Calculated properties

Li2MgTc2O6 (space group #4) was studied in r2SCAN meta-GGA, where its shear modulus equals 52 GPa and its Young's modulus equals 133 GPa. Within r2SCAN meta-GGA, Mo6AgC (space group I4mm) is found to have a density of 9.71 g/cm³, an energy above competing phases of 338 meV/atom, a cohesive energy of 5.25 eV/atom and a states at Fermi level of 0.72 per eV per atom. NaBaMnTaO6 (space group #216) was studied in HSE06 hybrid DFT, where its calculated least direct gap equals 2.62 eV, its density equals 6.93 g/cm³ and its energy above competing phases equals 79 meV/atom. Zn3TeS2 (space group #144) was studied in r2SCAN+rVV10, where its formation energy equals -0.8 eV per atom. Ti2W5Fe6 (space group R-3m) was studied in r2SCAN meta-GGA, where its magnetic moment equals 0.0 μB per atom. Within r2SCAN meta-GGA, Ca2LaGaS5 (space group #11) is found to have a magnetic moment of 0.0 μB per atom. AlIrO3 (space group #14) was studied in r2SCAN meta-GGA (remark: the magnetic order is undecided), where its magnetic moment equals 0.0 μB per atom. orthorhombic PtSi (space group #62) was studied in r2SCAN meta-GGA, where its volume equals 15 Å³ per atom. As measured, it has a volume of 14.79 Å³/atom (diffraction).